Computed values

monoclinic Si2GeO6 (space group #5) by PBEsol → lattice constant a 8.666 Å, lattice constant b 4.932 Å, lattice constant c 5.511 Å, density 3.170 g/cm³, mean distance to the nearest neighbour 1.639 Å, β of the conventional cell 90.65 °
monoclinic SnGe3SSe3 (space group #6), -1.5% [001] uniaxial strain by LDA → hole mass (harmonic mean over directions) 0.315 m_e, energy relative to the unstrained cell 1.038 meV/atom, uniaxial stress, positive in tension -1.012 GPa
monoclinic ordered Ge0.3125Si0.6875 (space group #6), (001) biaxial strain, ε = +1% by PBE+rVV10L → hole mass (harmonic mean over directions) 0.183 m_e
hexagonal magnesium telluride MgTe (space group #186) by MACE-MPA-0+D3(BJ) (machine-learned potential) → lowest optical phonon at the zone centre (negative if imaginary) 26.99 cm⁻¹
cubic lithium lead hydride LiPbH3 (space group #221) by PBEsol → density 6.894 g/cm³, mean distance to the nearest neighbour 2.025 Å, lattice constant a 3.740 Å, mean distance from the Pb site to its 12 nearest neighbours 2.645 Å
orthorhombic ZnCdS2O8 (space group #38) by PBE0@PBE → calculated smallest direct gap 6.526 eV
orthorhombic HfZr2SiO8 (space group #25) by PBEsol → mean electron effective mass 0.40 electron masses
monoclinic Ga6P4SbAs (space group #8) by PBEsol → mean electron effective mass 0.09 electron masses
CdZnBr4 (space group P2/m) by GLLB-SC (remark: doubtful) → hole mass (harmonic mean over directions) 1.250 m_e
matlockite (PbFCl) (space group P4/nmm), at 4 GPa by AM05 → mean electron effective mass 0.40 electron masses
rhombohedral niobium oxide NbO2 (space group #166) by r2SCAN+rVV10 → density of states within about 0.2 eV of the Fermi level 0.782 states/eV per atom, mean Fermi velocity 2.900 10⁵ m/s
cubic nickel arsenide NiAs2 (space group #205), lattice parameters set to PtAs2 values by PBE → lowest optical phonon at the zone centre (negative if imaginary) 85.44 cm⁻¹
SnSb2Te4, nanosheet by PBE → electron affinity 3.6 eV
PtS2 (space group P-3m1), +2% biaxial strain in the (0001) plane by PET-MAD-S 1.6+D3(BJ) (machine-learned potential) (remark: doubtful: it relaxed to a cell whose proportions differ from the given one's by over 8%) → lowest optical phonon at the zone centre (negative if imaginary) 300.1 cm⁻¹
rhombohedral gallium aluminum oxide GaAlO3 (space group #161) by HSE06@PBE → calculated band gap 5.7 eV [experiment: GaAlO3 (alloy, R-3c): band gap 6.45 eV (film, XPS energy-loss onset)]
Mg2SnSiN4 (space group Aem2) by PBEsol → mean electron effective mass 0.24 electron masses
cubic VFe2Al intermetallic (space group #225), -1.5% [001] uniaxial strain by r²SCAN (remark: without LO-TO splitting) → highest zone-center phonon frequency 406 cm⁻¹
GeBi2Te4, nanosheet by revTPSS → ionization potential 5.2 eV
orthorhombic Mn2PtPd intermetallic (space group #47), +3.6% [100] uniaxial strain by PET-OMat-S (machine-learned potential) (remark: doubtful: it relaxed to a cell whose proportions differ from the given one's by over 8%) → volume 15 Å³ per atom
tetragonal TiNbRu2 intermetallic (space group #123) by LDA → density of states within about 0.2 eV of the Fermi level 0.767 states/eV per atom, mean Fermi velocity 3.497 10⁵ m/s
cubic zirconium sulfide ZrS2 (space group #225) by GFN1-xTB (tight binding) → volume 20 Å³ per atom
tetragonal ordered HgS0.5Se0.5 (space group #115) by HSEsol → calculated band gap 0.0 eV
rock-salt BaS (space group Fm-3m) by PBE → density 4.181 g/cm³, mean distance to the nearest neighbour 3.228 Å, lattice constant a 6.456 Å, mean distance from the S site to its 6 nearest neighbours 3.228 Å [experiment: density 4.3 g/cm³ (cubic, 293 K), a = 6.386 Å (rock salt)]
B2 PtAl (space group #221) by LDA → density of states within about 0.2 eV of the Fermi level 0.331 states/eV per atom
orthorhombic CaHfAsBr (space group #25) by PBEsol → calculated band gap 0.0 eV
trigonal InGa2PAs2 (space group #156) by r2SCAN+D3(BJ) → volume 23 Å³ per atom
Li2HfWO6 (space group R3) by PW91 (remark: doubtful) → mean electron effective mass 1.23 electron masses
SnSSe, nanosheet by PBEsol → calculated band gap 0.9 eV
ordered AlSe0.5S0.5, nanosheet, lattice parameters set to Ga2SeS values by PBEsol (remark: doubtful) → ionization potential 6.0 eV
Mg3CuO4 (space group Pm-3m) by optB88-vdW → density of states within about 0.2 eV of the Fermi level 0.169 states/eV per atom
hexagonal LaAgZn intermetallic (space group #187) by vdW-DF → formation energy -0.4 eV per atom
Na2CoGeO4 (space group Pmn21), spins alternating (001) planes by WC (remark: doubtful: it includes the strain energy of another functional's geometry) → energy relative to the ferromagnetic start 2.68 meV per Co atom